Computed values

[r2SCAN+rVV10] Ba2EuBiO6 (Fm-3m): volume = 16.2 Å³ per atom
[r2SCAN] LiCaC2N (C2/m): volume = 13.7 Å³ per atom
[r2SCAN+U] Cs4NiOF4 (I4/mmm): volume = 23.0 Å³ per atom
[PBE] NaVCl3 (Pnnm): volume = 25.2 Å³ per atom
[r2SCAN] Ba2Sr2Ni3O9 (C2): volume = 13.3 Å³ per atom
[r2SCAN+U] MnOF2 (C2/c): volume = 11.1 Å³ per atom
[r2SCAN] SrBe2N2 (I4/mcm), no spin: volume = 11.8 Å³ per atom [expt.: SrBe2N2 (I4/mcm): volume 11.93 Å³/atom (diffraction)]
[r2SCAN] Rb4Au7Sn2 (R-3m): volume = 30.4 Å³ per atom [expt.: volume 29.88 Å³/atom (diffraction)]